Simulation summary

formula & symmetry & system & theory & remark & result & experiment \\
\hline
Cu2SnS3 & Cc & - & rVV10 & - & volume per atom 20.9 A^3/atom & volume = 20.11 Å³/atom (diffraction) \\
Zn2PN3 & Cmc2_1 & geometry: r2SCAN & HSE06 hybrid DFT & - & computed energy gap 4.17 eV & optical gap = 3.7 eV (at an unstated temperature, by diffuse reflectance spectroscopy, on a powder) \\
C15 yttrium dialuminide & - & - & BEEF-vdW & - & volume per atom 20.2 A^3/atom & - \\
pyrite-type osmium diselenide & - & - & r2SCAN meta-GGA & - & unit-cell parameter a 5.976 Å & a = 5.945 Å (pyrite type) \\
B2 thallium chloride & - & geometry: r2SCAN-rVV10 & evGW0 & - & computed energy gap 3.80 eV & band gap = 3.22 eV (indirect) \\
NaYbP2S6 & P-1 & - & vdW-DF-cx & - & formation enthalpy -0.85 eV per atom & - \\
BaHo2ZnO5 & Pnma & - & HSEsol & 4f levels left out & computed energy gap 4.65 eV & - \\
iron trigallide (FeGa3) & P4_2/mnm & - & r2SCAN0 & - & Debye temperature 462 K & Debye temperature = 382 K (single crystal, calorimetric, T^3 term of heat capacity below 3 K) \\
IrSn2 & Fm-3m & - & vdW-DF2 & - & volume per atom 24.7 A^3/atom & volume = 21.22 Å³/atom (diffraction) \\
lithium thiogallate (LiGaS2) & Pna2_1 & - & r2SCAN meta-GGA & - & formation enthalpy -1.19 eV per atom & - \\
AlTi4N3 MAX phase & - & - & optB88-vdW & the same as without the splitting, since it is a metal in optB88-vdW & NAC-corrected ω_max at Γ 602 cm-1 & - \\
zinc bromide (ZnBr2) & I4_1/acd & - & revPBE & it relaxed far from the starting structure & volume per atom 42.9 A^3/atom & volume = 29.42 Å³/atom (diffraction) \\
spinel Sn3N4 & Fd-3m & - & vdW-DF-cx & - & unit-cell parameter a 9.056 Å & a = 9.037 Å (γ, spinel) \\
Sc3CrO6 & R-3 & - & r2SCAN+rVV10 & - & formation enthalpy -3.56 eV per atom & - \\
RbSc(SeO3)2 & P6_3mc & - & PBE0 & - & computed direct gap Eg^dir 6.80 eV & optical gap = 4.9 eV (298 K, UV-vis diffuse reflectance) \\
spinel CdCr2S4 & Fd-3m & - & HSE06+D3 & D3 may have made this false & computed energy gap 1.89 eV & optical gap = 1.6 eV (spinel, 300 K, approximate) \\
ytterbium hexaboride (YbB6) & Pm-3m & - & vdW-DF-cx & - & compressional wave velocity vp 6.78 km s⁻¹; transverse sound velocity vt 3.72 km s⁻¹; Debye temperature 515 K & Debye temperature = 265 K \\
chalcopyrite copper gallium telluride & - & - & vdW-DF3-opt2 & - & volume per atom 27.6 A^3/atom & - \\
Co2FeSi & Fm-3m & - & revTPSS & - & total magnetic moment per atom 1.40 μB/atom & saturation moment per atom = 1.48 μB (1.8 K, SQUID magnetometry) \\
CuP2 & P21/c & - & LAK & - & volume per atom 16.8 A^3/atom & volume = 16.14 Å³/atom (diffraction) \\
indium niobate (InNbO4) & P2/c & - & HSE06+D3 & - & volume per atom 11.8 A^3/atom & volume = 11.96 Å³/atom (diffraction) \\
orthorhombic lanthanum gallate & - & - & AM05 & - & elastic tensor component C33 305 GPa; elastic tensor component C44 92.7 GPa; elastic tensor component C66 96.6 GPa & - \\
hcp Ru & P63/mmc & - & r2SCAN+rVV10 & - & compressional wave velocity vp 7.13 km s⁻¹; transverse sound velocity vt 4.14 km s⁻¹; Debye temperature 576 K & longitudinal speed of sound = 6.534 km/s (298 K), transverse speed of sound = 3740 m/s, or 3.74 km/s (hcp), Debye temperature = 600 K (0 K) \\
Ni2VGa & Fm-3m & - & B3LYP & - & unit-cell parameter a 5.815 Å & a = 5.806 Å (diffraction) \\